Calculated properties

monoclinic Rb2Te5 in C2/m, No. 12 was studied in vdW-DF3-opt1, where its calculated bandgap energy equals 0.31 eV.

RbKScF5 in Pmmm was studied in hybrid DFT (HSE06), where its calculated bandgap energy equals 8.45 eV.

Within PBEsol+DMFT, cubic TaNiCuAl in F-43m, No. 216 is found to have a calculated bandgap energy of 0.00 eV.

triclinic OsSi4Sb4 in P1, No. 1 was studied in hybrid DFT (HSE06), where its calculated bandgap energy equals 1.54 eV.

Ru2CoAl4 in R-3m (+2% uniaxial strain along [11-20], other dimensions held) was studied in SOGGA, where its calculated bandgap energy equals 0.00 eV.

orthorhombic beta-LiAlO2 was studied in DFT (r2SCAN), where its calculated bandgap energy equals 5.83 eV.

Ga4AlBN6 in R3 was studied in DD-PBE0+SOC, where its calculated bandgap energy equals 4.35 eV.

trigonal Be3Hg2ZnS6 in P3m1, No. 156 was studied in LC-ωPBE, where its calculated bandgap energy equals 6.36 eV.

CdC2N2Se2 in C2/c was studied in DD-RSH-CAM, where its calculated bandgap energy equals 4.62 eV.

trigonal Al2BPAs2 in P3m1, No. 156 (under biaxial strain of -1% in the (0001) plane) was studied in hybrid DFT (HSE06), where its calculated bandgap energy equals 1.19 eV.

Within hybrid DFT (HSE06), tetragonal K2CdCl2Br2 in I4/mmm, No. 139 is found to have a calculated bandgap energy of 4.06 eV.

Within AM05, AlSnSe2 in I4/mcm is found to have a calculated bandgap energy of 0.00 eV.

monoclinic SbInSe3 in P2_1/m, No. 11 was studied in HSE03, where its calculated bandgap energy equals 0.75 eV. In the lab, SbInSe3 (α, orthorhombic) shows a band gap of 1.1 eV.

Within hybrid DFT (HSE06), tetragonal Hf2V2CN3 in P4/mmm, No. 123 is found to have a calculated bandgap energy of 0.00 eV.

Within GLLB-SC, tetragonal ordered BeS0.5Se0.5 in I-42d, No. 122 (under 10 GPa) is found to have a calculated bandgap energy of 4.13 eV.

rhombohedral RbNaO in R-3m, No. 166 was studied in DD-r2SCANH, where its calculated bandgap energy equals 2.83 eV.

rhombohedral ordered Ga0.4Al0.6P0.4Sb0.6 in R3m, No. 160 was studied in PBEsol0, where its calculated bandgap energy equals 1.65 eV.

Within PBEsol+D3(BJ), monoclinic Li2HgSiSSe3 in Cm, No. 8 is found to have a calculated bandgap energy of 1.18 eV.

Within HSE03+SOC, tetragonal ScPt5S in P4/mmm, No. 123 is found to have a calculated bandgap energy of 0.00 eV.

orthorhombic CaMg2Se3 in Immm, No. 71 was studied in GW (G₀W₀@r2SCAN), where its calculated bandgap energy equals 3.69 eV.

Within DFT-PBEsol, tetragonal ordered BeSe0.5Te0.5 in P-4m2, No. 115 is found to have a calculated bandgap energy of 1.71 eV.

triclinic Ag2TaPO6 in P-1, No. 2 was studied in DFT-PBEsol, where its calculated bandgap energy equals 1.97 eV.

hexagonal W2GaC in P6_3/mmc, No. 194 (under 6 GPa) was studied in hybrid DFT (HSE06), where its calculated bandgap energy equals 0.00 eV.

trigonal GaPbIO6 in P312, No. 149 (biaxially strained by +1% in the (0001) plane, cell otherwise fixed) was studied in hybrid DFT (HSE06), where its calculated bandgap energy equals 3.00 eV.

Within hybrid DFT (HSE06), trigonal NbTi3Sb2P2 in P3m1, No. 156 (+1.5% uniaxial strain parallel to [0001]) is found to have a calculated bandgap energy of 0.00 eV.

rhombohedral ZnF2 in R-3m, No. 166 was studied in DD-RSH-CAM, where its calculated bandgap energy equals 10.20 eV. Experimentally, ZnF2 (P42/mnm) has a band gap of 7.0 eV.

Within DFT (LDA), orthorhombic BeZnSe2 in Pna2_1, No. 33 is found to have a calculated bandgap energy of 2.33 eV.

Within hybrid DFT (HSE06), rhombohedral In2Ga2TiN5 in R3m, No. 160 (at the lattice parameters of In2Ga2AlN5) is found to have a calculated bandgap energy of 0.00 eV.

tetragonal LiBrF4 in I-4, No. 82 was studied in HSE12, where its calculated bandgap energy equals 5.81 eV.

Within hybrid DFT (HSE06), wurtz-stannite Ag2ZnSiS4 is found to have a calculated bandgap energy of 2.59 eV. In the lab, Ag2ZnSiS4 (Pc) shows an optical gap of 3.28 eV (at an unstated temperature, by diffuse reflectance spectroscopy).

Within DFT (r2SCAN), cubic Be3ZnSe4 in P-43m, No. 215 is found to have a calculated bandgap energy of 3.17 eV.

LuAt3 in Cmcm was studied in HSE06+D3(BJ), where its calculated bandgap energy equals 2.66 eV.